DFT results

1. B11 ZrAg [P4/nmm, no. 129]: PET-MAD-S 1.6 (machine-learned potential) V/N 20.1 Å3/atom; vs lab value: volume 19.85 Å³/atom (diffraction)
2. Mo2AsSb [P-6m2, no. 187]: DFT-r2SCAN V/N 17.8 Å3/atom